Calculated properties

hexagonal ordered Mg0.75Cd0.25O (P-6m2, hexagonal); CAM-B3LYP; computed band gap 6.25 eV
tetragonal GaBP2 (P-4m2, tetragonal), +0.5% [001] uniaxial strain; optPBE-vdW; computed band gap 0.48 eV
Au4AgSn3 (Pmm2), -2% uniaxial strain along [001]; rSCAN; computed band gap 0.00 eV
cubic La7In (Fm-3m, cubic); HSE06; computed band gap 0.00 eV
rhombohedral CdIn4P4Se (R3m, rhombohedral); optB86b-vdW; computed band gap 0.32 eV
cubic PtPdNi4 (F-43m, cubic); HSE06; computed band gap 0.00 eV
rhombohedral ordered PbS0.25Se0.5Te0.25 (R3m, rhombohedral), external pressure of 6 GPa; DD-r²SCANH; computed band gap 0.57 eV
BaSiF6 (R-3); HSE06; computed band gap 9.91 eV
cubic BaZrO3 (Pm-3m, cubic); LDA; computed band gap 3.18 eV [measured: band gap 4.93 eV (powder, diffuse reflectance)]
trigonal Pd3PtAg2S6 (P-3m1, trigonal); HSE06; computed band gap 1.36 eV
monoclinic V2CP2 (C2/m, monoclinic); HSE06+D3(BJ); computed band gap 0.00 eV
monoclinic Zn7Se4S2Te (Cm, monoclinic), +5.4% shear deformation between [001] and [010]; HSE12s; computed band gap 1.95 eV
tetragonal ZnInGaS4 (I-4, tetragonal), same cell size and shape as ZnInGaSe4; HSE06; computed band gap 2.38 eV
orthorhombic Ni2Se (Cmcm, orthorhombic); PBEsol+DMFT; computed band gap 0.00 eV
orthorhombic ordered Hf0.5Zr0.5PtGa2 (Amm2, orthorhombic), external pressure of 16 GPa; r²SCAN; computed band gap 0.00 eV
LuAl3O6 (R3); HSE06; computed band gap 6.97 eV
stannite-type Cu2CdSiTe4, -3% [100] uniaxial strain, lateral dimensions fixed; sX-LDA; computed band gap 1.29 eV
monoclinic PbGeSn2S3Se (Pm, monoclinic); SOGGA; computed band gap 0.00 eV
tetragonal Cu2ScAlSe4 (I-42m, tetragonal); TASK; computed band gap 1.76 eV
LuOI (P4/nmm); DD-r²SCANH; computed band gap 4.99 eV
cubic In4SbBi3 (P-43m, cubic); rSCAN; computed band gap 0.00 eV
rhombohedral Ge4SF6 (R3, rhombohedral), external pressure of 6 GPa; N12-SX; computed band gap 3.48 eV
monoclinic Na2CuAg3Cl6 (C2, monoclinic); PBEsol; computed band gap 1.03 eV
trigonal TiMo2Se6 (P3m1, trigonal), under biaxial strain of -1.5% in the (0001) plane, other dimensions fixed; GFN1-xTB (tight binding) (remark: doubtful: it relaxed to a cell whose proportions differ from the given one's by over 8%); computed band gap 0.00 eV
Ge2SiN4 (Fd-3m), +3% biaxial strain in the (111) plane, other dimensions held; DD-RSH-CAM; computed band gap 3.13 eV
rhombohedral Ga4BAs5 (R3m, rhombohedral); HISS; computed band gap 0.94 eV
hexagonal Rh3Zn (P63/mmc, hexagonal), same cell size and shape as Cu3Zn; HSE06; computed band gap 0.00 eV
hexagonal Ti4AlC2Se (P-6m2, hexagonal), same cell size and shape as Ti4GaC2Se; HSE06; computed band gap 0.00 eV
orthorhombic Ni2PdS4 (Cmmm, orthorhombic), external pressure of 12 GPa; HSE06; computed band gap 0.00 eV
CrPd4Au (Pmmm); HISS; computed band gap 0.00 eV
white tin (Sn), (100) in-plane biaxial strain of +2.4%; r²SCAN; computed band gap 0.00 eV [measured: unstrained Sn (I41/amd): band gap 0 eV (a metal, no gap)]
chalcopyrite CuInSe2, +1.6% [110] uniaxial strain, lateral dimensions fixed; r²SCAN0; computed band gap 1.56 eV [measured: unstrained CuInSe2 (I-42d): band gap 1.0 eV]